Simulation summary

Crystal & Symmetry & System & Functional & Remark & Result & experiment \\
\hline
VNbO$_5$(100) surface & Pmn2$_1$, orthorhombic & 9.3 Å film & DFT (r2SCAN) & - & ionization potential 7.07 eV & - \\
WGe2 & I4/mmm & Sn substituting for Ge, 1 in 18 & DFT (PBEsol) & - & DOS near E$_F$ (about ±0.4 eV) 0.276 states/eV per atom & - \\
ordered Sn$_{0.25}$Si$_{0.5}$Ge$_{0.25}$O$_2$ & C2, monoclinic & - & DFT (LDA) & - & hole eff. mass (directional harmonic avg.) 3.330 m_e & - \\
SnPt2Se6 & C2/m & - & PBE+D3(BJ) & - & mean atomic volume 21.5 Å^3/atom & - \\
SnSi$_5$C$_6$ & P3m1, trigonal & substitutional Sb impurity at the Sn site (Sb$_\text{Sn}$), 1 in 4 & PET-OMAD-S (machine-learned potential) & - & energy of substitution 0.31 eV & - \\
ordered Sb$_2$Se$_{1.5}$Te$_{0.75}$S$_{0.75}$ & - & sheet & PBEsol+D3(BJ) & doubtful & ionization potential 4.86 eV & - \\
Ti & Fm-3m & (110) surface, 8.6 Å film & MACE-MPA-0 (machine-learned potential) & - & surface formation energy 1.88 J m⁻² & Ti (phase not stated): mean surface energy 1.69 J/m² (solid-vapor, at the melting point) \\
hexagonal diamond (carbon) & - & (10-10) surface, 4.4 Å film, hydrogen-capped & revPBE & doubtful: it includes the strain energy of another functional's geometry & surface energy γ relative to the bulk crystal and gas-phase H$_2$ -0.586 J m⁻² & - \\
NiAs-type SnPt & - & - & DFT (r2SCAN) & - & DOS near E$_F$ (about ±0.4 eV) 0.362 states/eV per atom & - \\
ordered In$_{0.5}$Ga$_{0.5}$S & P-6m2, hexagonal & neutral H interstitial (H$_\text{i}$), 32-atom cell & PBE+D3(BJ) & - & displacement d$_{max}$ of the most displaced host atom 0.509 Å & - \\
Cu2CdSnO4 & C2/m & - & DFT (PBEsol) & - & mean atomic volume 13.9 Å^3/atom & - \\
GeBiSbSe4 & R3m & - & MACE-MPA-0 (machine-learned potential) & doubtful: it includes the strain energy of another functional's geometry & enthalpy of formation -0.27 eV atom⁻¹ & - \\
WMo3Se2Te6 & P-6m2 & I substituting for Se, 1 in 6 & rev-vdW-DF2 & - & unit-cell parameter a 3.487 Å; unit-cell parameter c 27.73 Å; average nearest-neighbor distance at the 3-coordinate dopant site 2.809 Å; atomic volume change ΔΩ/Ω$_0$ 0.971 % & - \\
MoSSe & Cm, monoclinic & neutral Se-site vacancy (V$_\text{Se}$) (site 2 of 3), 27-atom cell & HSE06@PBE & - & theoretical E$_{LUMO}$ − E$_{HOMO}$ 0.853 eV & - \\
CdHgSSe & R3m & - & HSEsol & - & theoretical band gap 0.66 eV & - \\
NiCoSi$_4$ & R-3m, rhombohedral & - & DFT (r2SCAN) & - & DOS near E$_F$ (about ±0.4 eV) 0.163 states/eV per atom & - \\
CeOS & P3m1, trigonal & sheet, 1 layer & PBE+D3(BJ) & - & cleaving energy 0.52 J m⁻² & - \\
Pb$_3$Si$_2$GeC$_6$ & P31m, trigonal & - & DFT (PBEsol) & - & m$_e$* 0.13 m_e & - \\
ordered Mg$_{0.5}$Zn$_{0.5}$Al$_2$O$_4$ & F-43m, cubic & - & DFT (PBE) & - & theoretical band gap 4.87 eV & - \\
scheelite SrWO4 & I41/a & P substituting for O, 1 in 16 & DFT (PBE) & - & total spin moment per cell 1 Bohr magnetons; largest local spin magnetic moment μ$_{spin}$ 0.307 Bohr magnetons & - \\
ordered Ga$_{0.6}$Al$_{0.4}$P$_{0.8}$As$_{0.2}$(11-20) surface & R3m, rhombohedral & 7.9 Å film & hybrid DFT (HSE06) & - & CBM depth below vacuum 3.96 eV & - \\
ordered Mg$_2$Sn$_{0.5}$Si$_{0.5}$O$_4$ & F-43m, cubic & - & DFT (PBEsol) & - & m$_e$* 0.33 m_e & - \\
2H-silicon carbide(10-10) surface & - & 16.0 Å film, hydrogen-capped & DFT (PBEsol) & - & surface energy γ relative to the bulk crystal and gas-phase H$_2$ 0.018 J m⁻² & - \\
Ba2ScTaO6 & P4/mmm & - & DFT (LDA) & - & unit-cell parameter a 4.048 Å; unit-cell parameter c 8.198 Å; density 7.373 g/cc; average nearest-neighbor distance ⟨d$_{NN}$⟩ 2.144 Å; average distance from Ta to its 6 nearest neighbors 1.993 Å & - \\
Si$_5$C(100) surface & I-4m2, tetragonal & 3.6 Å film, hydrogen-capped & PET-MAD-S 1.6 (machine-learned potential) & - & surface energy γ relative to the bulk crystal and gas-phase H$_2$ -0.074 J m⁻² & - \\
orthorhombic germanium selenide & - & sheet, 2 layers & HSE06@PBE & - & theoretical band gap 1.48 eV & GeSe (Pnma): band gap 1.26 eV (nanostructure, 4 layers, diffuse reflectance) \\
ordered Ge$_{0.5}$Si$_{0.5}$O$_2$ & Pmn2$_1$, orthorhombic & - & rigid-ion Morse (force field) & - & mean atomic volume 8.9 Å^3/atom & - \\
hexagonal molybdenum disilicide(11-20) surface & - & 8.4 Å film & DFT (PBEsol) & - & surface formation energy 2.38 J m⁻² & - \\
Al3InGa2N6 & P1 & Fe substituting for Al (site 2 of 3), 1 in 9 & r2SCAN+rVV10 & - & total spin moment per cell 5 Bohr magnetons; largest local spin magnetic moment μ$_{spin}$ 3.624 Bohr magnetons & - \\
ordered Ga$_{0.2}$Al$_{0.8}$P$_{0.6}$As$_{0.4}$ & Cm, monoclinic & neutral As self-interstitial (As$_\text{i}$), 30-atom cell & B3LYP & doubtful: the moment doesn't fit the electron count, so bands are partly filled on this k-mesh & theoretical largest spacing between adjacent energy levels near the Fermi level 0.372 eV; theoretical E$_{LUMO}$ − E$_{HOMO}$ 0.000 eV; total spin moment per cell 0.500 Bohr magnetons; largest local spin magnetic moment μ$_{spin}$ 0.094 Bohr magnetons & - \\
ordered Ga$_{0.8}$Al$_{0.2}$P & I-4, tetragonal & - & PBE+D3 & - & m$_e$* 0.33 m_e & - \\
cubic SrF2 & Fm-3m & (311) surface, 10.6 Å film & HSE06@PBE & - & theoretical band gap 7.39 eV & - \\